{"compound": "wurtzite ZnS", "space_group": "P63mc, hexagonal", "system": "applied [1-100]–[11-20] shear of +3.6%", "method": "LDA", "mean electron mass [m_e]": 0.17, "experimental value": "unstrained ZnS (P63mc): electron mass 0.28 m_e (experimental value quoted from Madelung's 1992 compilation)"}
{"compound": "2H-NiSrO3", "system": "under 3 GPa", "method": "r²SCAN+rVV10", "mean electron mass [m_e]": 1.28}
{"compound": "Ag3PSe4", "space_group": "Pmn21, orthorhombic", "system": "-3% isotropic strain within the (001) plane", "method": "r2SCAN", "mean electron mass [m_e]": 0.19}
{"compound": "InSbS2", "space_group": "C2/m, monoclinic", "method": "PBEsol", "remark": "doubtful: the gap is so narrow that the bands may be inverted", "mean electron mass [m_e]": 0.14}
{"compound": "GeSc4STe6", "space_group": "P-3m1, trigonal", "method": "r²SCAN+rVV10", "remark": "doubtful: the gap is so narrow that the bands may be inverted", "mean electron mass [m_e]": 0.80}
{"compound": "LiGe2P3", "space_group": "Cc", "method": "PBEsol", "remark": "doubtful: it relaxed to a cell whose proportions differ from the given one's by over 8%", "mean electron mass [m_e]": 0.23}
{"compound": "SbSeI", "space_group": "P63mc, hexagonal", "method": "r²SCAN+D4", "mean electron mass [m_e]": 6.66}
{"compound": "IrLa6O12", "space_group": "R-3, rhombohedral", "method": "mBEEF", "remark": "doubtful", "mean electron mass [m_e]": 4.23}
{"compound": "In2Hf2O7", "space_group": "C2/m", "method": "v2-sregTM", "mean electron mass [m_e]": 0.45}
{"compound": "CaS2C2O6F6", "space_group": "R-3, rhombohedral", "method": "rev-vdW-DF2", "mean electron mass [m_e]": 0.90}
{"compound": "C2N2O6S2", "space_group": "C2/c", "method": "rVV10", "mean electron mass [m_e]": 3.10}
{"compound": "ordered WSe1.25Te0.75", "space_group": "Cm, monoclinic", "system": "+2.4% [010] uniaxial strain", "method": "LDA", "mean electron mass [m_e]": 0.53}
{"compound": "MgVO3", "space_group": "Cmcm", "system": "-2% biaxial strain in the (010) plane", "method": "r2SCAN", "mean electron mass [m_e]": 2.33}
{"compound": "C14H8Se2", "space_group": "P21/c, monoclinic", "method": "LDA", "mean electron mass [m_e]": 2.17}
{"compound": "InAg2NaCl6", "space_group": "R3, rhombohedral", "method": "r2SCAN", "mean electron mass [m_e]": 0.42}
{"compound": "C5H4N2O3Te2", "space_group": "P-1", "method": "r²SCAN+D3(BJ)-ATM", "remark": "doubtful", "mean electron mass [m_e]": 3.32}
{"compound": "C8H6N2O2S4", "space_group": "P-1, triclinic", "system": "under 1.5 GPa", "method": "HISS", "mean electron mass [m_e]": 0.88}
{"compound": "GaInLi2Se2Te2", "space_group": "P1, triclinic", "method": "r2SCAN", "mean electron mass [m_e]": 0.18}
{"compound": "CO2", "space_group": "Pnma, orthorhombic", "method": "r²SCAN+rVV10", "mean electron mass [m_e]": 0.76}
{"compound": "C8H6N2O2Se4", "space_group": "P-1", "system": "+1.6% biaxial strain in the (100) plane", "method": "rVV10", "remark": "doubtful", "mean electron mass [m_e]": 0.71}
{"compound": "MgSnSb2", "space_group": "I-42d", "method": "PBEsol", "mean electron mass [m_e]": 0.04}
{"compound": "CdAuKS2", "space_group": "P2/c, monoclinic", "system": "-0.5% [100] uniaxial strain", "method": "PBEsol", "mean electron mass [m_e]": 0.41}
{"compound": "AgScO2", "space_group": "P3m1, trigonal", "method": "r2SCAN", "mean electron mass [m_e]": 0.46}
{"compound": "C3H5N9", "space_group": "P-1", "method": "rVV10", "mean electron mass [m_e]": 2.43}
{"compound": "CuKCs4O2S", "space_group": "P4/mmm, tetragonal", "method": "HSE06", "mean electron mass [m_e]": 0.52}
{"compound": "B4SbAsP2", "space_group": "Pm, monoclinic", "system": "applied [010]–[001] shear of +3%", "method": "r2SCAN", "mean electron mass [m_e]": 0.31}
{"compound": "Ga4In3P4As3", "space_group": "R3m, rhombohedral", "method": "r2SCAN", "mean electron mass [m_e]": 0.07}
{"compound": "ZrGeO4", "space_group": "Cm, monoclinic", "system": "using the TiGeO4 cell parameters", "method": "optPBE-vdW", "mean electron mass [m_e]": 0.66}
{"compound": "Al2SSe2", "space_group": "I41md, tetragonal", "system": "-3.6% [110] uniaxial strain", "method": "HSE06", "mean electron mass [m_e]": 0.44}
{"compound": "Cd4PbSe5", "space_group": "Imm2, orthorhombic", "method": "PBEsol+D3(BJ)", "mean electron mass [m_e]": 0.64}
{"compound": "α-MoTe2", "method": "r²SCAN+rVV10", "mean electron mass [m_e]": 0.51}
{"compound": "BiLiO3", "space_group": "R3c, rhombohedral", "method": "LDA", "mean electron mass [m_e]": 0.49}